HISS run on In₂SSe₂ in C2/m, #12 finished: computed smallest direct gap = 2.526 eV
DFT (PBEsol) run on InCrO3 in Pnma, (001) surface, 10.3 Å film (remark: not the ground state) finished: surface energy = 1.5 J/m²
r²SCAN+rVV10 run on Ni₅Ga₂Si in I4/mmm, #139, (100)-oriented surface, 5.4 Å film finished: work function = 4.9 eV
r2SCAN meta-GGA run on Ta₃WS₇Se in Cm, #8, I replacing S (site 6 of 7), 1 in 21 (remark: doubtful: it includes the strain energy of another functional's geometry) finished: substitution energy = 0.6 eV
rVV10 run on manganese ditelluride in P3̄m1, #164 finished: volume = 27 Å³ per atom [observed: MnTe2 (Pa-3): volume = 27.89 Å³/atom (diffraction)]
HSE03 run on copper molybdate in Cmcm, #63 finished: largest spin moment on one atom = 0.764 μB
DFT-LDA run on Ga2S2Se in I41md, Al substituting for Ga, 1 in 12 (remark: doubtful: it includes the strain energy of another functional's geometry) finished: substitution energy = -0.9 eV
DFT (PBEsol) run on BaCaNi₄Ge₂ in P6̄m2, #187 finished: bulk modulus = 78 GPa
r2SCAN meta-GGA run on InAgGa2S4 in I4/m finished: density = 4.580 g/cm³, mean distance to the nearest neighbour = 2.430 Å, mean distance from In to its 6 nearest neighbours = 3.080 Å, mean distance from Ag to its 6 nearest neighbours = 2.789 Å
DFT (PBEsol) run on MgNbZn₂ in P4/mmm, #123 finished: density of states within about 0.4 eV of the Fermi level = 0.350 states/eV per atom
DFT-LDA run on Sn3Ge8Si3 in P1 finished: density of states within about 0.4 eV of the Fermi level = 0.068 states/eV per atom
DFT (PBEsol) run on PtPdNi₂Si₂ in P4mm, #99, Co replacing Ni, 1 in 8 finished: density of states within about 0.4 eV of the Fermi level = 0.201 states/eV per atom
PET-OMat-S (machine-learned potential) run on Mn₂Fe₂Pt₄Ni₅ in Cm, #8 finished: shear modulus (Hill average) = 75.09 GPa, Young's modulus (Hill average) = 196.7 GPa, highest zone-centre vibration of the computed cell = 261.9 cm⁻¹, energy of mixing from Fe4Pt4Ni5 and Mn4Pt4Ni5 in the I4/m structure = -2.801 meV/atom, Poisson's ratio (Hill average) = 0.310, longitudinal speed of sound in a polycrystal = 4.631 km/s
r2SCAN meta-GGA run on BaZrIr in P4/nmm, #129 finished: density of states within about 0.2 eV of the Fermi level = 0.918 states/eV per atom
HSEsol run on hafnium monosulfide in I4₁md, #109, (100)-oriented surface, 11.8 Å film (remark: doubtful: it includes the strain energy of another functional's geometry) finished: surface energy = 2.0 J/m²
r²SCAN+SOC run on Ba₃Mg₂Al₇ in R3̄m, #166, Si replacing Al (6-fold site), 1 in 28 finished: density of states within about 0.4 eV of the Fermi level = 0.423 states/eV per atom
HSE06 hybrid DFT run on Ta₆Nb, (100) slab, about 10 Å thick ({210} on the underlying cubic axes) finished: computed band gap = 0.0 eV
MS1 run on SrScCuTe₃ in P2₁/m, #11, (010)-oriented surface, 8.4 Å film (remark: doubtful: it includes the strain energy of another functional's geometry) finished: surface energy = 0.5 J/m²
DFT (PBEsol) run on LuFeNO in P4/mmm, #123 finished: net moment = 0.9 μB per atom
DFT (PBEsol) run on SrTcO₃, (110) slab, about 10 Å thick (on the ordered crystal's own axes), with Se for the outermost O finished: mean distance to the nearest neighbour = 2.028 Å, height between the outermost atoms = 10.32 Å, distance from a replaced site to the nearest atom of the rest of the film = 2.340 Å
MACE-MPA-0 (machine-learned potential) run on LaTi₂AlO₆ in Pmc2₁, #26, neutral vacant Al site, 40-atom cell, from the pure elements finished: defect formation energy = -1.1 eV
r2SCAN meta-GGA run on Ba₆Au₃Sb₂As in Immm, #71 finished: bulk modulus = 36 GPa
r2SCAN meta-GGA run on TiWRu6Al4 in Pmmm finished: volume = 14 Å³ per atom
r²SCAN+SOC run on TaPd₂ in Immm, #71, (010)-oriented surface, 5.8 Å film finished: density of states within about 0.2 eV of the Fermi level = 0.944 states/eV per atom
r²SCAN+D3(BJ)-ATM+SOC run on Au₇Bi in Fm3̄m, #225, Sn replacing Bi, 1 in 4 finished: density of states within about 0.4 eV of the Fermi level = 0.334 states/eV per atom
DFT (PBEsol) run on Sr₂CoCuP₂ in P6̄m2, #187 (remark: without LO-TO splitting) finished: top optical phonon = 323 cm⁻¹
r2SCAN meta-GGA run on Zr₂PdSi₂ in Immm, #71, (100)-oriented surface, 7.6 Å film finished: density of states within about 0.2 eV of the Fermi level = 0.783 states/eV per atom
HSE06 hybrid DFT run on Sc₄FeCo₃, (100) slab, about 9 Å thick ({110} on the underlying cubic axes), with Ir for the outermost Co finished: density of states within about 0.2 eV of the Fermi level = 0.463 states/eV per atom, spin polarisation near the Fermi level = -21.48 %, largest spin moment on one atom = 2.606 μB
HSE06 hybrid DFT run on NbW₂Mo₃ in Cmmm, #65, (010)-oriented surface, 14.2 Å film finished: computed band gap = 0.0 eV
HSE06 hybrid DFT run on YInZnS₃ in Cmcm, #63 finished: lattice constant a = 3.956 Å, lattice constant b = 14.30 Å, lattice constant c = 10.57 Å
PET-OMat-S (machine-learned potential) run on Ba₄Pd₅Rh₃Cd₄ in Cm, #8 finished: volume = 26 Å³ per atom
r²SCAN+D3(BJ)-ATM run on Ti₃GaC in Cmmm, #65, neutral Ti self-interstitial, 30-atom cell (remark: doubtful: the average over energy may be far from the value at the Fermi level itself, and can even change the other way) finished: density of states within about 0.4 eV of the Fermi level = 0.631 states/eV per atom